According to PBEsol, Hf<sub>2</sub>ZrTi<sub>3</sub>N<sub>6</sub> (Cm) (biaxial ε<sub>∥</sub> = -2%, (001) plane) has a longest Ti bond length in the first coordination shell of 2.230 Å and a strain component in the direction normal to (001) of 1.447 %. At the GW (G0W0 from PBEsol) level, cubic PbTiO<sub>3</sub> (Pm-3m) shows a calculated band gap of 3.1 eV. At the PBEsol level, NbMoCN (P3m1) (+0.5% axial strain in the [0001] direction) shows a calculated band gap of 0.0 eV. At the B3LYP level, BaPbZr<sub>2</sub>O<sub>6</sub> (P4/mmm) shows a calculated minimum direct energy gap of 5.196 eV. At the SevenNet-0 (machine-learned potential) level, ordered Ba<sub>0.5</sub>Sr<sub>0.5</sub>ZrO<sub>3</sub> (Amm2) (remark: without LO-TO splitting) shows a highest Γ-point phonon frequency of 737 cm-1. According to PBE, ordered Zr<sub>0.5</sub>Ti<sub>0.5</sub>Se<sub>2</sub> (P4/nbm) has a volume of 23 A^3/atom. When Zr0.5Ti0.5Se2 (P2/m) is measured, the volume is 23.13 Å³/atom (diffraction). At the PET-OMAD-S (machine-learned potential) level, Cu2NiSn (Amm2) (+1.5% uniaxial strain along [100]) shows a volume of 13 A^3/atom. Experiment gives unstrained Cu2NiSn (Fm-3m) a volume of 13.26 Å³/atom (diffraction). According to PBE+D3(BJ), BiSbSe<sub>2</sub>Te (R3m) has a volume of 29 A^3/atom.